Calculated properties

Calculations on ScGe2InSeS4 [Cm] with MACE-MPA-0 (machine-learned potential) yield an average volume per atom of 23 Å³/atom. Calculations on YBi3S4Se2 [Pm, #6] with rVV10 yield an average volume per atom of 28 Å³/atom. With r2SCAN meta-GGA, we obtain for Al3AsSb2 [Imm2, #44] an average volume per atom of 27 Å³/atom. Calculations on indium selenide (InSe) [C2/m, #12] (uniaxially strained by -4.5% along [001]) with HSE06+D3 yield an average volume per atom of 27 Å³/atom. With PET-MAD-S 1.6 (machine-learned potential), we obtain for tantalum molybdenum nitride (Ta5MoN6) [Imm2, #44] an average volume per atom of 11 Å³/atom. Calculations on the Ti-Cu-Zn compound Ti4CuZn [P4/mmm, #123] with DFT (PBEsol) yield an average volume per atom of 15 Å³/atom. With N12, we obtain for Ga4B2As3Sb3 [P3m1, #156] an average volume per atom of 22 Å³/atom. Calculations on Sn4PbGeS2Te4 [Cm, #8] with r2SCAN meta-GGA yield an average volume per atom of 30 Å³/atom. Calculations on ordered Ge0.75Si0.25 [R3m, #160] with MACE-MPA-0 (machine-learned potential) yield an average volume per atom of 22 Å³/atom. With HSE06 hybrid DFT, we obtain for cadmium tin sulfide (Cd4SnS5) [I4/mmm, #139] (pressure: 2 GPa) an average volume per atom of 21 Å³/atom. Calculations on the Hf-Au compound Hf2Au3 [P4/nmm, #129] with MACE-MPA-0 (machine-learned potential) yield an average volume per atom of 19 Å³/atom. Calculations on lanthanum indium oxide (LaInO3) [P63/mmc, #194] (pressure: 8 GPa) with DFT (PBEsol) yield an average volume per atom of 15 Å³/atom. Experiment gives LaInO3 (Pnma) at ambient pressure a volume of 13.97 Å³/atom (295 K, diffraction). With SOGGA, we obtain for magnesium niobium silicide (MgNb2Si2) [P4/mbm, #127] an average volume per atom of 16 Å³/atom. Calculations on osmium selenide (Os2Se5) [C2/m, #12] with DFT (PBEsol) yield an average volume per atom of 23 Å³/atom. With SevenNet-0 (machine-learned potential), we obtain for the Nb-Ru compound NbRu3 [I4/mmm, #139] an average volume per atom of 15 Å³/atom. Calculations on cesium lithium selenide (CsLiSe) [P4/nmm, #129] with DFT-LDA yield an average volume per atom of 27 Å³/atom.